Simulation summary

Crystal	Space group	Case	experiment	Method	Calculated band gap [eV]
BaSb	P-62m	-	-	HSE06	0.71
ReMn₃H₂	P3̄m1	NM calculation	-	PBE	0.00
Ba2SrTeO6	R-3	-	-	an optimally tuned hybrid with spin-orbit coupling	6.17
CsTl₄I₅	P4/m	-	-	HSE06	2.93
IrIn₂	Fddd	-	-	PBE	0.00
Gd₂Ta₁₁Os₇	P2/m	-	-	r2SCAN	0.00
RbLiF₂	C2/c	-	-	r2SCAN0	9.92
TlCu4Se3	P4/mmm	-	-	r2SCAN+rVV10	0.00
RbGdTe₄	P4/nbm	-	-	PBE	0.30
wurtzite-derived Zn₃WN₄	-	-	band gap = 4.0 eV (powder, diffuse reflectance)	PBE	2.46
NbRhB	Pnma	-	-	r2SCAN	0.00
PbSe	R3̄	-	PbSe (phase not stated): band gap = 0.26 eV (direct, at L point)	an optimally tuned hybrid with spin-orbit coupling	1.43
BaGa₂GeSe₆	P1	start: r²SCAN	BaGa2GeSe6 (R3): band gap = 2.38 eV	GW (G₀W₀@r2SCAN)	3.21
SbIBr₂Cl₆	C2	-	-	HSE06	2.66
BiCdO₂I	P2₁/m	-	BiCdO2I (alloy, I4/mmm): band gap = 2.52 eV (nanostructure, optical absorption edge)	HSE06	3.02
vacancy-ordered double perovskite Cs₂ZrCl₆	-	-	Cs2ZrCl6 (Fm-3m): optical gap = 4.77 eV (nanostructure, UV-visible absorption onset)	PBE	3.70